First-principles data

1. PtAu in R-3m, (10-10) surface, 4.1 Å film: r2SCAN (remark: doubtful: it includes the strain energy of another functional's geometry) specific surface energy 1.43 J/m^2
2. alpha-cristobalite GeO2 in P4_12_12: HSE06 calculated band gap E_g 5.12 eV [experimental value: GeO2 (rutile, P42/mnm): band gap = 4.6 eV (single crystal, spectroscopic ellipsometry)]
3. orthorhombic SrRuO3, (001)-oriented surface, 11.1 Å film: PBEsol calculated band gap E_g 0.00 eV [experimental value: bulk SrRuO3 (Pnma): band gap = 0 eV (a metal, no gap)]
4. Ni2GeSi in Pmm2, (110)-oriented surface, 6.8 Å film: PBEsol density of states within about 0.2 eV of the Fermi energy 0.350 states/eV per atom
5. delafossite LaCuO2 in R-3m, (10-10)-oriented surface, 6.7 Å film: PBE electron affinity χ 3.88 eV
6. NaLaS2 in I4_1/amd, (110)-oriented surface, 4.1 Å film: PBE calculated minimum direct band gap 3.080 eV
7. ScTa3Re2 in Imm2: PBE density of states within about 0.4 eV of the Fermi energy 0.470 states/eV per atom
8. Bi3SbSeTe5 in Pm, sheet, 1 layer: PBE+D3(BJ) (remark: doubtful) electron affinity χ 4.32 eV
9. W2MoSi6 in C222, vanadium-on-Mo substitution, 1 in 4: AM05 calculated ε(lowest unoccupied) − ε(highest occupied) 0.000 eV
10. GaS in P-6m2, sheet, 2 layers: HSE06@PBE calculated band gap E_g 2.85 eV [experimental value: GaS (hexagonal layered, P63/mmc): optical gap = 3.02 eV (few layers, film, 2 layers, UV-visible absorption spectroscopy)]
11. TaWN2 in P-6m2, (11-20)-oriented surface, 8.7 Å film: r2SCAN (remark: doubtful: it includes the strain energy of another functional's geometry) specific surface energy 2.25 J/m^2
12. Sn3C2Ge in I-4m2: LDA density of states within about 0.4 eV of the Fermi energy 0.326 states/eV per atom
13. LiFeP in P4/nmm: rSCAN density of states within about 0.4 eV of the Fermi energy 0.536 states/eV per atom
14. Si7Ge6Sn in Cm, neutral H interstitial, 42-atom cell: AM05 calculated ε(lowest unoccupied) − ε(highest occupied) 0.000 eV
15. AuPdSn2, (11-20) film, about 8 Å thick: PBE lattice parameter a 5.694 Å, b 7.324 Å, average nearest-neighbor distance 2.747 Å, vertical distance between the top and bottom atoms 6.384 Å
16. CoNi2Al3 in P-3m1, (10-10)-oriented surface, 17.5 Å film: r2SCAN+rVV10 density of states within about 0.2 eV of the Fermi energy 0.622 states/eV per atom
17. SbGaSe2Te in R3m: PBE+D3(BJ) volume 25.0 Å3/atom
18. Ge3Si3N8 in C2: r2SCAN effective mass of electrons 0.36 m_0
19. CdSiN2 in R3m: PET-MAD-S 1.6+D3(BJ) (machine-learned potential) volume 12.0 Å3/atom
20. TiTaCN in R3m, (11-20)-oriented surface, 6.1 Å film: r2SCAN vacuum work function 3.78 eV
21. TiIrO4 in Cmmm, F-on-O substitution (FO) (next to 2 Ir and 1 Ti), 1 in 16: r2SCAN lattice parameter a 6.432 Å, b 6.520 Å, length of lattice vector c 3.065 Å, mean dopant-site bond length (CN = 3) 2.092 Å, change in cell volume per atom 1.068 %
22. Y2ScAlN4 in R3m, (11-20)-oriented surface, 8.2 Å film: PBE electron affinity χ 2.40 eV
23. PbCdTe2 in R-3m, (11-20) surface, 4.4 Å film: WC electron affinity χ 3.88 eV
24. Sb2Se3, neutral Sb-on-Se antisite (3-fold site) in a sheet, 35-atom cell: PBEsol vertical distance between the top and bottom atoms 7.228 Å, avg. 1NN radial relaxation around the defect (+ outward, − inward) -0.080 Å, maximum atomic displacement in the host lattice 0.097 Å